Calculated properties

crystal	space group	case	theory	remark	result	experimental value
Ti6AuAs2	P-62m	(10-10) surface, 18.2 Å film	r²SCAN+D3(BJ)-ATM+SOC	-	density of states within about 0.2 eV of the Fermi level 0.965 states/eV per atom	-
CdAg2GeSe2Te2	#42	-	r2SCAN	-	calculated gap between filled and empty levels 0.000 eV	-
CuLaO3	#57	-	sX-LDA	-	calculated band gap 2.49 eV	-
BeBaPH	#156	-	SevenNet-l3i5 (machine-learned potential)	-	shear modulus (Hill average) 30.67 GPa; Young's modulus (Hill average) 79.98 GPa; elastic constant C11 120.6 GPa; elastic constant C12 52.13 GPa; elastic constant C13 48.66 GPa; elastic constant C33 83.33 GPa	-
BiPbPO5	#2	-	HSE06	-	calculated band gap 4.71 eV	-
NiCa4	#166	-	r2SCAN	-	lattice constant a 7.885 Å; lattice constant c 9.661 Å	-
MnC2N2S2	P-1	-	LDA	-	largest spin moment on one atom 4.330 μB	MnC2N2S2 (C2/m): ordered moment = 4.02 μB (for Mn, 1.5 K, neutron powder diffraction)
perovskite gadolinium scandate	-	-	SevenNet-l3i5+D3(BJ) (machine-learned potential)	-	bulk modulus 164 GPa	-
LaCuOTe	P4/nmm	As substituting for Te, 1 in 8	OFR2	doubtful: it includes the strain energy of another functional's geometry	substitution energy 0.42 eV	-
Ga7AlSb8	Amm2	-	mTASK	-	calculated widest gap near the Fermi level 0.776 eV; calculated gap between filled and empty levels 0.776 eV	-
Nb2Ta6Ti	#164	-	PBEsol	-	density of states within about 0.4 eV of the Fermi level 1.376 states/eV per atom	-
Ti4TaFe5	P4/mmm	(110) surface, 4.2 Å film	PBEsol+DMFT	-	largest lasting moment of a d shell in the paramagnet 0.798 μB; largest instantaneous moment of a d shell 1.890 μB; mass enhancement of the quasiparticles 1.496	-
BaCaCdAsBi	#36	(1 1 0) face, 8.9 Å film	PBEsol	-	electron affinity 2.60 eV	-
SnAuSb	#216	neutral interstitial Cu, 24-atom cell	r²SCAN+D3(BJ)	-	density of states within about 0.4 eV of the Fermi level 0.342 states/eV per atom	-
Pd2AsSe	#14	(0 0 1) face, 14.2 Å film	TM	-	work function 4.96 eV	-
CdCu2SiSe4	#39	-	LDA	-	density of states within about 0.4 eV of the Fermi level 0.264 states/eV per atom	-
Rb4TeSSe4	Cm	-	MS2	-	calculated band gap 1.27 eV	-
AlCu3Ni4	#139	(1 0 0) face, 3.6 Å film	HSE06	doubtful: it includes the strain energy of another functional's geometry	surface energy 1.88 J/m2	-
ordered AlP0.6Sb0.4	#44	neutral Al on the P site (site 2 of 2), 50-atom cell	r2SCAN	-	mean outward shift of the defect site's first shell of neighbours 0.143 Å; largest shift of a host atom 0.221 Å	-
ordered Sn0.2Si0.8	#12	-	mBJ	-	calculated widest gap near the Fermi level 0.794 eV; calculated gap between filled and empty levels 0.794 eV	-
ordered Zr0.75Ti0.25N	#139	neutral interstitial H, 32-atom cell, from the pure elements	r²SCAN+SOC	doubtful: it includes the strain energy of another functional's geometry	formation energy 1.61 eV	-
AgCuTl2Cl6	I4/mmm	(100) surface, 6.9 Å film	PBEsol	-	calculated smallest direct gap 0.388 eV	-
RhAgTe4	P2/m	Cu substituting for Ag, 1 in 4	PBEsol	-	substitution energy -0.04 eV	-
Y3O4Cl	#63	neutral vacancy on the Cl sublattice, 32-atom cell	r2SCAN	-	mean outward shift of the defect site's first shell of neighbours 0.000 Å; largest shift of a host atom 0.056 Å	-
Mo2W5Nb	#139	neutral Mo on the Nb site, 32-atom cell, from the pure elements	HSE06	doubtful: it includes the strain energy of another functional's geometry	formation energy 0.26 eV	-
Ni4TiMg3	#123	(1 1 0) face, 6.3 Å film	HSE06	-	density of states within about 0.2 eV of the Fermi level 0.443 states/eV per atom	-
Hf4CuZn	P4/mcc	neutral Hf-on-Cu antisite, 24-atom cell, from the pure elements	PBEsol	-	formation energy 1.16 eV	-
PtReHf2	#65	-	PET-OMat-S (machine-learned potential)	-	volume 17.9 Å³/atom	-
ordered Cd0.4Zn0.6Se	#160	(11-20) face, 8.2 Å film	SOGGA	-	ionization potential 5.65 eV	-
In3Ca2	#43	(1 0 0) face, 8.1 Å film	HSE06	doubtful: it includes the strain energy of another functional's geometry	surface energy 0.68 J/m2	-
Ga2AlWHf2	#12	-	PBEsol	-	bulk modulus 156 GPa	-
Sn4Pb2S3Se3	#164	(10-10) face, 10.8 Å film	BEEF-vdW	-	electron affinity 4.39 eV	-